DFT results

r2SCAN meta-GGA gives tetragonal YCoPb5 (#123) a density of states within about 0.2 eV of the Fermi energy of 0.517 states/eV per atom, a DOS spin polarization near EF of -29.79 % and a highest spin moment of any atom of 1.585 μB. GFN1-xTB (tight binding) gives α-Sn a VRH shear modulus G of 16.70 GPa, a Young's modulus (Voigt–Reuss–Hill average) of 45.77 GPa, an elastic stiffness c11 of 74.68 GPa, an elastic stiffness c12 of 50.80 GPa, an elastic stiffness c44 of 20.92 GPa and a Hill-averaged Poisson ratio of 0.370. In the lab, Sn (Fd-3m) shows a C11 of 70 GPa (inelastic neutron scattering data), a C12 of 29.3 GPa (gray tin, 300 K) and a C44 of 36.2 GPa (semiconducting form). In the lab, Sn (I41/amd) shows a shear modulus of 21 GPa and a Young's modulus of 50 GPa. In the lab, Sn (beta (white tin), I41/amd) shows a Poisson's ratio of 0.33. LAK predicts that monoclinic Ge7Se6Te (#12) (at 1.5 GPa) has an average volume per atom of 24.6 Å3/atom. DFT-LDA predicts that 4H-Au has a lowest zone-center optical phonon frequency (negative if imaginary) of 37.49 cm^-1. DFT (PBEsol) gives stannite-type Cu2CdSiTe4 a lattice parameter a of 6.103 Å, a length of lattice vector c of 11.79 Å, a theoretical density of 5.884 g/cm³ and a mean nearest-neighbour (NN) spacing of 2.584 Å. Measurements on Cu2CdSiTe4 (I-42m) find a = 6.073 Å (tetragonal) and a density of 5.86 g/cm³ (stannite, 300 K, X-ray). DFT-LDA predicts that tetragonal Mn2AgAl (#123) (FM) has a density of states within about 0.4 eV of the Fermi energy of 0.869 states/eV per atom, a DOS spin polarization near EF of -26.12 % and a highest spin moment of any atom of 2.551 μB. DFT (PBE) gives tetragonal GaAlSb2 (#115) a compression modulus of 47 GPa. PET-OMat-S (machine-learned potential) gives tetragonal WGeSi (#107) ([110] axis strained uniaxially by -1.2%) an average volume per atom of 14.4 Å3/atom. HSE06@PBE gives trigonal CaCd2P2 (#164) ([11-20] axis strained uniaxially by +1.6%) a computed smallest direct gap of 1.605 eV. In the lab, unstrained CaCd2P2 (P-3m1) shows a band gap of 1.58 eV (powder, photoluminescence). DFT (PBEsol) gives hexagonal ZrCo6Ge3Si3 (#187) ((0001) in-plane biaxial strain of +2%, no out-of-plane cell relaxation) an average in-plane normal stress (+ tensile, − compressive) of 8.048 GPa. MACE-MPA-0 (machine-learned potential) predicts that tetragonal CuCo7 (#123) has a VRH shear modulus G of 93.50 GPa, a Young's modulus (Voigt–Reuss–Hill average) of 241.1 GPa, an elastic stiffness c11 of 336.6 GPa, an elastic stiffness c12 of 76.55 GPa, an elastic stiffness c13 of 155.1 GPa and an elastic stiffness c33 of 269.5 GPa. DFT (PBE) gives tetragonal Ca2TiSiO6 (#123) an electron effective mass m* of 1.00 m_0.